According to PET-MAD-S 1.6 (machine-learned potential), cubic CdSe (I-43m, cubic) has a V/N of 36.8 A^3/atom. When CdSe (P63mc) is measured, the volume is 28.05 Å³/atom (diffraction). At the PET-OMAD-S (machine-learned potential) level, HfZr2Pt4As4 (I-42m) shows a V/N of 20.4 A^3/atom. According to r2SCAN, Mo2Ni (I4/mcm) (+0.8% biaxial strain in the (001) plane) has a V/N of 14.1 A^3/atom. According to r2SCAN, orthorhombic In₃GaAl₂P₆ (C222, orthorhombic) has a V/N of 22.9 A^3/atom. At the r2SCAN level, tetragonal Zr₅NbSi₄ (P4/m, tetragonal) shows a V/N of 18.2 A^3/atom. According to PET-OMAD-S (machine-learned potential), Ca2Cu5Al2 (P4/mmm) has a V/N of 16.9 A^3/atom. At the LDA level, monoclinic Zn₂Si₂P₃Sb (C2, monoclinic) shows a V/N of 20.3 A^3/atom. At the MACE-MPA-0 (machine-learned potential) level, trigonal VTi₂Si₃C₆ (P3m1, trigonal) shows a V/N of 11.6 A^3/atom. According to r2SCAN, alpha-Cr has a V/N of 11.2 A^3/atom. In the lab, it shows a volume of 11.99 Å³/atom (diffraction). According to MACE-MPA-0 (machine-learned potential), trigonal Mn₂Co₃Ga (P-3m1, trigonal) has a V/N of 11.8 A^3/atom. According to PET-MAD-S 1.6 (machine-learned potential), AgBi2F8 (C2/m) has a V/N of 13.5 A^3/atom. At the MACE-MPA-0 (machine-learned potential) level, orthorhombic Co₃B₂ (Imma, orthorhombic) shows a V/N of 9.1 A^3/atom. At the HSE06 level, tetragonal Cs₂NbO₃F (I4mm, tetragonal) shows a V/N of 18.9 A^3/atom. According to r2SCAN, orthorhombic Ir₃Fe₃Ni (Cmcm, orthorhombic) (remark: doubtful) has a V/N of 12.8 A^3/atom. At the r2SCAN+SOC level, tetragonal LuCuP₂ (P4/nmm, tetragonal) shows a V/N of 16.0 A^3/atom. At the rVV10 level, Sc2Te2ClBr (Cm) shows a V/N of 33.5 A^3/atom.